Simulation summary

DD-RSH-CAM gives LiTiRhPb [F-43m] (+1% uniaxial strain along [001]) a calculated smallest direct gap of 1.810 eV. DFT-r2SCAN gives Mg2Zn2S3Te [R3m] (ε_biax = +1.5% in the (0001) plane) a calculated smallest direct gap of 0.878 eV. DFT-PBEsol gives MgBi4O8 [P-1] a calculated smallest direct gap of 0.803 eV. HSE06+D3 predicts that NOBrF4 [I4cm] (at a pressure of 3 GPa) has a calculated smallest direct gap of 3.276 eV. revPBE0 predicts that Cs2LaAgBr6 [Fm-3m] has a calculated smallest direct gap of 5.902 eV. HISS gives Ag2MgGeSe2Te2 [C2] a calculated smallest direct gap of 1.430 eV and a hole effective mass (harmonic mean over directions) of 0.354 m_e. DFT-HSE06 predicts that Ga2AlAs3 [P3m1] (at a pressure of 4 GPa) has a calculated smallest direct gap of 2.037 eV. DFT-HSE06 gives rutile GeO2 (uniaxial [110] strain of +2.4%) a calculated smallest direct gap of 3.546 eV. Experimentally, unstrained GeO2 (rutile, P42/mnm) has a band gap of 4.68 eV. DD-r2SCANH predicts that BeMgZn2S4 [P-42m] (ε_biax = -1% in the (100) plane) has a calculated smallest direct gap of 4.870 eV. r2SCAN0 gives Sr2Ag2PAs [P-6m2] (at a pressure of 3 GPa) a calculated smallest direct gap of 1.767 eV. DFT-HSE06 predicts that Cs2LiAlCl6 [Fm-3m] (using the Cs2LiScCl6 cell parameters) has a calculated smallest direct gap of 5.248 eV. DD-r2SCANH gives CuAu-ordered GaAlN2 [P-4m2] (at a pressure of 6 GPa) a calculated smallest direct gap of 5.043 eV. GFN1-xTB (tight binding) predicts that WSSe [P-3m1] has a calculated smallest direct gap of 2.068 eV. Experiment gives WSSe (alloy, P63/mmc) an optical gap of 1.77 eV (1 layer, micro-photoluminescence peak). DFT-r2SCAN predicts that CsAlSeS [Ama2] (uniaxial [001] strain of -0.5%) has a calculated smallest direct gap of 3.610 eV. r2SCANh gives wurtzite AlN [P63mc] (+0.75% shear strain between [0001] and [1-100]) a calculated smallest direct gap of 5.708 eV, a strain energy per atom of 0.226 meV per atom and a shearing stress of 0.953 GPa. In the lab, unstrained AlN (2H, P63mc) shows a band gap of 6.2 eV (direct). SCAN gives Sc2InAlN4 [P3m1] (at 12 GPa) a calculated smallest direct gap of 1.507 eV. mTASK predicts that MgAl2Ge2 [P-3m1] has a calculated smallest direct gap of 1.819 eV. DFT-HSE06 gives Ag3GaP2O8 [C2/m] a calculated smallest direct gap of 3.399 eV. DFT-HSE06 predicts that Sc2AlN3 [C2/m] (shear strain of +1.5% between the [010] and [100] directions) has a calculated smallest direct gap of 2.422 eV, a strain energy per atom of 1.037 meV per atom and a shearing stress of 2.142 GPa. vdW-DF gives B3PAsSb [Imm2] (at a pressure of 3 GPa) a calculated smallest direct gap of 0.799 eV. DFT-HSE06 gives InAlP2 [P-4m2] (ε_biax = -1.5% in the (100) plane) a calculated smallest direct gap of 1.956 eV. When Al0.5In0.5P (alloy, F-43m) is measured, the smallest direct gap is 2.69 eV (film, 5 K). DFT-HSE06 gives LaBiO4 [I4_1/a] a calculated smallest direct gap of 2.757 eV. DD-RSH-CAM predicts that zinc-blende ZnO (uniaxial [110] strain of -2.4%) has a calculated smallest direct gap of 3.727 eV. When unstrained ZnO (zinc blende, F-43m) is measured, the band gap is 3.27 eV. evGW0@r2SCAN predicts that Na2Ga2O2SSe [Pm] (ε_biax = -2% in the (001) plane) has a calculated smallest direct gap of 4.570 eV. DFT (LDA) gives Mg2Cd2Hg2TeS5 [C2] (uniaxial [010] strain of -1.5%) a calculated smallest direct gap of 0.599 eV. WC predicts that KRbAg2O4 [Amm2] (at a pressure of 5 GPa) has a calculated smallest direct gap of 1.266 eV. TPSSh gives CsAgHfF6 [P312] a calculated smallest direct gap of 4.749 eV. r2SCAN+rVV10 gives Lu2InBiO6 [R3] a calculated smallest direct gap of 2.910 eV. DFT-PBEsol predicts that Ag2SI4 [I4/m] has a calculated smallest direct gap of 1.412 eV. DFT-HSE06 predicts that KCuC2 [P4_2/mmc] has a calculated smallest direct gap of 3.261 eV. DFT-HSE06 predicts that Al3B2As5 [Imm2] (+3% biaxial strain in (100), no Poisson relaxation) has a calculated smallest direct gap of 1.503 eV, a strain energy per atom of 25.04 meV per atom and a direction-averaged in-plane stress σ_ip (positive for tension) of 6.642 GPa. r2SCAN+D3(BJ) gives BaCO3 [Imm2] a calculated smallest direct gap of 4.852 eV.